Crystal & Space group & System & experiment & Functional & V/N [Å³/atom] \\
\hline
rutile O$_2$V & P4$_2$/mnm & ferromagnetic (001) planes stacked antiferromagnetically & O2V (P42/mnm): volume 9.77 Å³/atom (diffraction) & WC & 9.6 \\